compound	space group	system	method	result	lab value
Nb2MoO8	P1	-	G₀W₀@r²SCAN (with r²SCAN's spin-orbit coupling added)	calculated min. direct gap (G0W0, incl. SOC) 4.14 eV; calculated minimum direct gap minus fundamental gap from G0W0 with spin-orbit coupling 0.52 eV	-
Ru3Ta(20-23)	P-6m2, no. 187	-	DFT-r2SCAN	surface formation energy 2.74 J/m²	-
AlMgPt2(001)	P4/mmm, no. 123	-	DFT-r2SCAN	workfunction 2.79 eV	-
Ir3Mg2Zr	Cmmm, no. 65	-	DFT-r2SCAN	volumetric mass density 12.61 g/cm^3; E_hull (compound itself excluded from the hull) -6 meV atom⁻¹; E_coh per atom 5.77 eV atom⁻¹; density of states at the Fermi level 0.25 per eV per atom	-
Nb5Te8	C2/m, no. 12	-	r²SCAN+rVV10	maximum local moment m_max 1.01 Bohr magnetons; magnetisation μ0M 0.00 T; modulus of the electron spin polarization P(EF) 0.00 %; energetic preference for ferromagnetism over the lowest-lying alternative ordering -71 meV per magnetic atom	-
Au7CaSr12(52-70)	R-3, no. 148	-	DFT-r2SCAN	surface formation energy 0.52 J/m²	-
LiTaO3 (lithium metatantalate)	Pnma, no. 62	-	DFT-r2SCAN	atomic volume 10.1 A^3/atom	LiTaO3 (R3c): volume 10.57 Å³/atom (293 K, diffraction)
Co3GePb5(110)	C2/m, no. 12	-	DFT-r2SCAN	workfunction 3.95 eV	-
Lu5NiPb3(10-10)	P-62m, no. 189	spin polarisation off	r²SCAN+rVV10	surface formation energy 1.14 J/m²	-
LiNbO3-type FeO3Sc	-	-	DFT-r2SCAN	volumetric mass density 4.57 g/cm^3; E_hull (compound itself excluded from the hull) 37 meV atom⁻¹; E_coh per atom 6.18 eV atom⁻¹	-
Ca3Sn3Zn2(010)	Cmcm, no. 63	-	DFT-r2SCAN	workfunction 3.24 eV	-
AlP15Tb16	Im-3m, no. 229	-	DFT-PBEsol	atomic volume 22.4 A^3/atom	-
ordered ZnSe0.75S0.25	R3m, no. 160	-	DFT-r2SCAN	K0 68 GPa	-
Ag4HgGe2S7	Cc	-	DFT-r2SCAN	calculated minimum vertical gap between the valence and conduction bands 0.99 eV	-
BiGaTeO6	P-31c	-	DFT-r2SCAN	volumetric mass density 7.21 g/cm^3; E_hull (compound itself excluded from the hull) -19 meV atom⁻¹; E_coh per atom 4.20 eV atom⁻¹	-
Al2Pt5Zn(110)	Cmmm, no. 65	-	RPBE	workfunction 4.41 eV	-
Cd15HgMg8S8Se16	P1, no. 1	-	HSEsol	magnetic moment per atom 0.00 μB/atom	-
BaMgTe2	Pnma, no. 62	-	r²SCAN+rVV10	K0 34 GPa	-
Al2O6Se	P4_2/mnm, no. 136	-	DFT-r2SCAN	enthalpy of formation -2.10 eV atom⁻¹	-
ordered Ge0.5Si0.5O2	P3_121, no. 152	bismuth substitutional on germanium	the study of a defect (r²SCAN, against HSE06's band edges)	E_f(defect) at EF = (EV + EC)/2 for the most favorable chemical potentials 2.10 eV	-
GeP4Se8	F-43m, no. 216	-	r²SCAN+rVV10	enthalpy of formation 0.01 eV atom⁻¹	-
HgMg2Te3	Cc, no. 9	hydrogen interstitial	r²SCAN+rVV10, against HSE06's band edges	energy separation between the deepest defect level and the nearest band edge 0.85 eV; donor level below the CBM 0.85 eV; energy of the defect's acceptor level (E_VBM = 0) 1.22 eV; formation energy of H_i⁺ at the VBM 0.60 eV	-
LuO3Sm	Pnma, no. 62	-	DFT-r2SCAN	volumetric mass density 8.91 g/cm^3; E_hull (compound itself excluded from the hull) 30 meV atom⁻¹	-
Mn5Ga3	P4/mmm	(111) surface	DFT-r2SCAN	surface formation energy 1.47 J/m²	-